Calculated properties

We ran PET-MAD-S 1.6 (machine-learned potential) on PbSnO3 (P4mm) and found that its volume is 14 Å³ per atom. As measured, PbSnO3 (Fd-3m) has a volume of 15.39 Å³/atom (diffraction).
We ran r²SCAN+rVV10 on trigonal PbSi3C3Sn (P3m1) (-1.6% biaxial strain in the (0001) plane) and found that its unit-cell parameter a is 3.071 Å, its c is 14.33 Å, its density is 6.332 g cm⁻³, its average nearest-neighbor distance is 2.033 Å, its smallest first-neighbour distance of carbon is 1.870 Å and its distance from carbon to the furthest atom in its first coordination sphere is 1.906 Å.